{"formula": "BiSrTe₂F", "case": "v_F[0] defect in a sheet, 20-site supercell", "xc": "PBEsol", "remark": "doubtful", "work function [eV]": 4.06}
{"formula": "hexagonal WN", "sg": "P6₃mc", "case": "(10-10)-oriented surface, 10.0 Å slab", "xc": "PBEsol", "work function [eV]": 4.90, "measured": "WN (phase not stated): work function 5 eV (capacitor top electrode material)"}
{"formula": "orthorhombic NbTa₂Ge₆", "sg": "C222", "case": "(001)-oriented surface, 20.4 Å slab", "xc": "PBE", "density of states within about 0.2 eV of the Fermi level [states/eV per atom]": 0.569}
{"formula": "PbTi3", "sg": "P63/mmc", "xc": "rSCAN", "computed band gap [eV]": 0.00}
{"formula": "monoclinic Mo₃TaSe₈", "sg": "Cm", "case": "two-dimensional (2D) nanosheet, 2 layers thick", "xc": "r2SCAN+D3(BJ)", "cleavage energy [J/m2]": 0.50}
{"formula": "AlBNSb", "sg": "R3m", "xc": "PBEsol", "lattice constant a [Å]": 3.391, "lattice constant c [Å]": 17.37}
{"formula": "alpha-InCuSe₂", "case": "(110)-oriented surface, 4.1 Å slab", "xc": "PBEsol", "mean distance to the nearest neighbour [Å]": 2.425, "distance between the film's outermost nuclei [Å]": 2.713, "shortest distance between two atoms [Å]": 2.323}
{"formula": "stishovite (SiO₂)", "sg": "P4₂/mnm", "case": "(110)-oriented surface, 14.8 Å slab", "xc": "PBEsol", "computed smallest direct gap [eV]": 3.893, "measured": "bulk SiO2 (P42/mnm): optical gap 8.75 eV (single crystal, 290 K, optical absorption threshold)"}
{"formula": "BiSb₃Se₂Te₄", "case": "two-dimensional (2D) nanosheet", "xc": "r2SCAN+rVV10", "electron affinity [eV]": 4.24}
{"formula": "tetragonal Ga₂NiPt", "sg": "P4/mmm", "case": "(110)-oriented surface, 6.4 Å slab", "xc": "LDA", "remark": "doubtful: it includes the strain energy of another functional's geometry", "surface energy [J/m2]": 1.27}
{"formula": "wolframite-type TaScO₄", "case": "(001)-oriented surface, 7.7 Å slab", "xc": "LDA", "remark": "doubtful: it includes the strain energy of another functional's geometry", "surface energy [J/m2]": 1.71}
{"formula": "trigonal MoSeTe", "sg": "P-3m1", "case": "two-dimensional (2D) nanosheet, 4 layers thick", "xc": "vdW-DF-cx", "electron affinity [eV]": 3.74}
{"formula": "rhombohedral AlInB₂P₄", "sg": "R3m", "case": "v_In[0] defect, 32-atom cell, μi = μi(pure element)", "xc": "PET-OMat-S (machine-learned potential)", "defect formation energy [eV]": -0.56}
{"formula": "SnGeTe2", "sg": "C2/m", "case": "(11-20) surface, 8.6 Å film", "xc": "LDA", "remark": "doubtful: it includes the strain energy of another functional's geometry", "surface energy [J/m2]": 0.46}
{"formula": "trigonal Sc₂Ge₂Te₅", "sg": "P-3m1", "case": "Sb_Te defect (next to 6 Ge), 1 in every 20 substituted", "xc": "r2SCAN+rVV10", "substitution energy [eV]": 0.64}
{"formula": "trigonal NiCo₆Fe₂Si₃", "sg": "P-3m1", "xc": "PET-OMat-S (machine-learned potential)", "elastic constant C44 [GPa]": 57.59}
{"formula": "hexagonal WP", "sg": "P-6m2", "case": "(11-20)-oriented surface, 9.6 Å slab", "xc": "PBEsol", "surface energy [J/m2]": 2.66}
{"formula": "trigonal Nb₂Ta₂CN₃", "sg": "P3m1", "xc": "PET-OMat-S (machine-learned potential)", "bulk modulus [GPa]": 314}
{"formula": "tetragonal Al₃PAs₂", "sg": "I-4m2", "case": "(100)-oriented surface, 5.9 Å slab", "xc": "PBEsol", "electron affinity [eV]": 5.19}
{"formula": "TaGeSi", "sg": "P3212", "case": "(0001) surface, 13.4 Å film", "xc": "r2SCAN", "work function [eV]": 4.36}
{"formula": "rhombohedral TaS₂", "sg": "R-3m", "xc": "PBE+D3(BJ)", "volume [Å³/atom]": 19.0, "measured": "TaS2 (Fmm2): volume 35.06 Å³/atom (diffraction)"}
{"formula": "orthorhombic Nb₂TaSb", "sg": "Ama2", "xc": "MACE-MPA-0 (machine-learned potential)", "volume [Å³/atom]": 18.7}
{"formula": "wurtzite ZnSe", "case": "(10-10)-oriented surface, 6.9 Å slab", "xc": "HSE06@PBE", "computed band gap [eV]": 2.86, "measured": "bulk ZnSe (wurtzite, P63mc): band gap 2.8 eV"}
{"formula": "monoclinic ZnBe₃STeSe₂", "sg": "Cm", "xc": "PBE", "mean electronic relative permittivity": 6.536}